Computed values

1. ordered Ga0.625Al0.375P in P3m1: PET-OMat-S (machine-learned potential) ΔHf -0.5 eV per atom
2. BaAgZn2 in R-3m: r2SCAN bulk resistivity at room temperature 42 micro-ohm cm
3. ZrNbAl4 in F-43m, +1% biaxial strain in the (001) plane: PET-OMat-S (machine-learned potential) lowest zone-center optical phonon frequency (negative if imaginary) 126.7 cm^-1
4. TaAgInSn in Pmmm: PBEsol ν_VRH 0.375, longitudinal wave speed cL in a polycrystal 3.788 km/s, shear sound speed (polycrystalline) 1.694 km/s, Debye temperature ΘD from the average sound velocity 212.3 K
5. CaLi2In in Fm-3m: PET-OMAD-S (machine-learned potential) ΔHf -0.3 eV per atom
6. BaAg2As2 in P4/mmm: r2SCAN lowest zone-center optical phonon frequency (negative if imaginary) 72.73 cm^-1
7. AgSnF6 in P-1, +3% biaxial strain in the (001) plane: r2SCAN (remark: doubtful: two programs disagree under PBEsol) cell volume per atom 15 Å³ per atom; vs experimental value: unstrained AgSnF6 (P-1): volume = 14.73 Å³/atom (diffraction)
8. RbCsAuBi in Ama2: PBEsol isotropic shear modulus μ (Hill approximation) 4.84 GPa, E_Hill 12.95 GPa, ν_VRH 0.339, longitudinal wave speed cL in a polycrystal 1.759 km/s, shear sound speed (polycrystalline) 0.868 km/s
9. ordered AgHg2BSe1.5S2.5 in P1: PET-MAD-S 1.6 (machine-learned potential) shear sound speed (polycrystalline) 1.750 km/s, Debye temperature ΘD from the average sound velocity 208.9 K
10. Sc3BiSe4Te2 in Cm: r2SCAN+rVV10 conduction-band effective mass 0.67 m0
11. Cd2SSe in P-4m2: HSE06 calculated smallest valence-to-conduction band gap at the same k-point 1.700 eV
12. HfGe2SiO8 in I-4m2: RS-DDH calculated smallest valence-to-conduction band gap at the same k-point 4.179 eV